## GaAl3InCuO8 (R3m)
DFT (r2SCAN) results
volume: 10.1 Å³ per atom

## Nb3Ta4 (P6/mmm)
hybrid DFT (HSE06) results
volume: 18.4 Å³ per atom

## La6AsP3Se2 (C2), (100) in-plane biaxial strain of +0.8%
r2SCAN+SOC results
volume: 28.6 Å³ per atom

## Heusler GaCo2Fe
DFT (PBEsol) results
volume: 11.2 Å³ per atom
observed: volume 11.80 Å³/atom (diffraction)